{"formula": "Ti5PbBa4O15", "sg": "P4/mmm", "case": "under uniaxial strain of -0.5% in the [110] direction", "xc": "DFT-PBE", "electron effective mass [m_0]": 0.64}
{"formula": "Sc3BSn", "sg": "Pm-3m", "case": "under uniaxial strain of -1% in the [111] direction", "xc": "DFT-PBE", "V/N [Å^3/atom]": 20, "experiment": "unstrained Sc3BSn (Pm-3m): volume 19.10 Å³/atom (diffraction)"}
{"formula": "GaSc4N5", "sg": "I4/m", "xc": "MACE-MPA-0 (machine-learned potential)", "V/N [Å^3/atom]": 11}
{"formula": "SnZnLi2S4", "sg": "Pmn21", "xc": "MACE-MPA-0 (machine-learned potential)", "wavenumber of the lowest-lying optical phonon at the Brillouin zone centre (negative if imaginary) [1/cm]": 57.41}
{"formula": "greenockite (cadmium monosulfide)", "case": "biaxially strained by -1.2% in the (0001) plane", "xc": "TPSS", "computed direct gap E_g,dir [eV]": 1.381, "experiment": "unstrained CdS (P63mc): band gap 2.42 eV"}
{"formula": "Al2Ni2CoTi", "sg": "Amm2", "case": "pressurized to 8 GPa", "xc": "PET-OMat-S (machine-learned potential)", "V/N [Å^3/atom]": 12}
{"formula": "SnSi2", "sg": "P6/mmm", "xc": "GFN1-xTB (tight binding)", "remark": "doubtful: it relaxed to a cell whose proportions differ from the given one's by over 8%", "structural energy difference relative to the C2/m form [meV per atom]": 175.6}
{"formula": "Fe2SbPSe6", "case": "nanosheet", "xc": "revPBE", "remark": "doubtful", "WF [eV]": 4.2}
{"formula": "HfSr2SiO6", "sg": "Fm-3m", "xc": "DFT-r2SCAN", "density [g/cm^3]": 6.847, "average nearest-neighbour interatomic distance [Å]": 2.018, "lattice constant a [Å]": 7.739, "⟨d⟩ from the Si site to its 6 NNs [Å]": 1.806}
{"formula": "Ga3P2As", "sg": "I-4m2", "xc": "vdW-DF2", "computed bandgap [eV]": 0.2}
{"formula": "AlMo4Se8", "sg": "F-43m", "case": "initial space group Imm2", "xc": "PET-OMat-S (machine-learned potential)", "remark": "doubtful: the cell's symmetry or starting geometry may have kept it from a lower structure", "V/N [Å^3/atom]": 21}
{"formula": "monoclinic GaInO3", "case": "biaxially strained by -1.5% in the (001) plane", "xc": "DFT-PBEsol", "V/N [Å^3/atom]": 12, "experiment": "unstrained GaInO3 (P63/mmc): volume 11.42 Å³/atom (diffraction)"}
{"formula": "RhPtO4", "sg": "Pmmm", "case": "-1.2% biaxial strain in the (001) plane", "xc": "DFT-PBE", "electronic density of states near the Fermi level (within about 0.4 eV) [states/eV per atom]": 0.546, "elastic strain energy [meV per atom]": 5.685, "mean in-plane normal stress in the tension-positive convention [GPa]": -6.939}
{"formula": "NiPdPt2Si4", "sg": "Pm", "xc": "revTPSS", "computed bandgap [eV]": 0.0}
{"formula": "Zn2CdMgSe4", "sg": "Pm", "xc": "DFT-PBE", "remark": "doubtful", "directionally averaged hole effective mass (harmonic mean) [m_0]": 0.275}
{"formula": "trigonal barium silicide", "sg": "P-3m1", "xc": "DFT-PBE", "formation energy per atom [eV per atom]": -0.4, "experiment": "BaSi2 (Pnma): formation enthalpy -36.6 kcal/mol (298 K)"}
{"formula": "PbInTe", "sg": "R-3m", "xc": "DFT (LDA)", "remark": "without LO-TO splitting", "highest optical phonon frequency at Γ [1/cm]": 175}
{"formula": "cesium hexafluorotitanate(IV)", "sg": "P-3m1", "case": "+1.5% biaxial strain in (0001), no Poisson relaxation", "xc": "PET-OMat-S+D3(BJ) (machine-learned potential)", "elastic strain energy [meV per atom]": 1.619, "mean in-plane normal stress in the tension-positive convention [GPa]": 0.870}
{"formula": "InAuO2", "sg": "P4mm", "xc": "PBE+D3(BJ)", "electronic density of states near the Fermi level (within about 0.2 eV) [states/eV per atom]": 0.600, "mean Fermi speed [10⁵ m/s]": 2.222}
{"formula": "Ga5P2As3", "sg": "Cm", "case": "under uniaxial strain of +4.5% in the [100] direction", "xc": "DFT-PBEsol", "V/N [Å^3/atom]": 22}
{"formula": "ZrS2", "sg": "Fm-3m", "xc": "DFT (LDA)", "remark": "doubtful", "electronic density of states near the Fermi level (within about 0.2 eV) [states/eV per atom]": 0.267}
{"formula": "Ge3SiO8", "sg": "P2/m", "case": "biaxially strained by +0.8% in the (010) plane", "xc": "PET-OMAD-S (machine-learned potential)", "elastic strain energy [meV per atom]": 1.404, "mean in-plane normal stress in the tension-positive convention [GPa]": 3.009}
{"formula": "CaNiP2O7", "sg": "P-1", "xc": "PBE+U", "V/N [Å^3/atom]": 12, "experiment": "volume 11.32 Å³/atom (diffraction)"}
{"formula": "InAgNF", "sg": "P3m1", "xc": "DFT (LDA)", "electronic density of states near the Fermi level (within about 0.2 eV) [states/eV per atom]": 0.471, "mean Fermi speed [10⁵ m/s]": 3.658}